Calculated properties

RhAgCu2 in Pmm2 / DFT-r2SCAN / θ_D from the mean sound velocity: 310.1 K
Ga2AlTi6N3 in C2/m / DFT-PBEsol / θ_D from the mean sound velocity: 626.4 K
RuO2 in C2/m / DFT-r2SCAN / θ_D from the mean sound velocity: 466.1 K; vs experimental value: RuO2 (P42/mnm): Debye temperature 587 K (single crystal, calorimetric, T^3 term of specific heat)
Cu2Mg2Ca3P4 in P-3m1 / DFT-PBEsol / θ_D from the mean sound velocity: 477.9 K
KLuS2 in P63/mmc / DFT-PBEsol / θ_D from the mean sound velocity: 292.7 K
In4La3Ge2 in C2/m / DFT-PBEsol / θ_D from the mean sound velocity: 251.8 K
Zn4Ru2Lu3 in C2/m / DFT-r2SCAN / θ_D from the mean sound velocity: 233.2 K
Pt3V in Pmmn / SevenNet-0 (machine-learned potential) / θ_D from the mean sound velocity: 251.5 K
Y5ScIr3Pd3 in Imm2 / DFT-PBEsol / θ_D from the mean sound velocity: 253.2 K
Zr3CdS in Cmcm / DFT-PBEsol / θ_D from the mean sound velocity: 279.9 K
D022-type trinickel aluminide / DFT-PBEsol / θ_D from the mean sound velocity: 475.0 K; vs experimental value: Ni3Al (Pm-3m): Debye temperature 391 K (calorimetric, specific heat)
ZrMgLi2SeS3 in Pm / DFT-r2SCAN / θ_D from the mean sound velocity: 400.9 K
Hg4Pd4La3 in Immm / DFT-PBEsol / θ_D from the mean sound velocity: 158.7 K
BiInF6 in R-3 / DFT (LDA) / θ_D from the mean sound velocity: 202.7 K
SnSi4 in I4_1/amd / DFT-r2SCAN / θ_D from the mean sound velocity: 469.6 K
Sn4Cu2Ag in C2/m / DFT-PBEsol / θ_D from the mean sound velocity: 195.4 K
Al6InP2As5 in Imm2 / PET-OMAD-S (machine-learned potential) / θ_D from the mean sound velocity: 362.6 K
CdSbSe2Cl in C2/m, at the lattice parameters of CdSbS2Cl / DFT-PBEsol / θ_D from the mean sound velocity: 219.5 K
Mg2SnSiN4 in I-4 / DFT-PBEsol / θ_D from the mean sound velocity: 610.2 K
HfLi2K2Se4 in C2/m / HISS / θ_D from the mean sound velocity: 248.8 K
InAlTe2 in R-3m / PET-OMAD-S (machine-learned potential) / θ_D from the mean sound velocity: 208.9 K
CuRu5Nb4 in C2/m / DFT-PBEsol / θ_D from the mean sound velocity: 383.4 K
AlPTe2Se2 in P1 / DFT-PBEsol / θ_D from the mean sound velocity: 176.4 K
GdSb2O4Cl in P4/mmm / DFT-r2SCAN / θ_D from the mean sound velocity: 342.9 K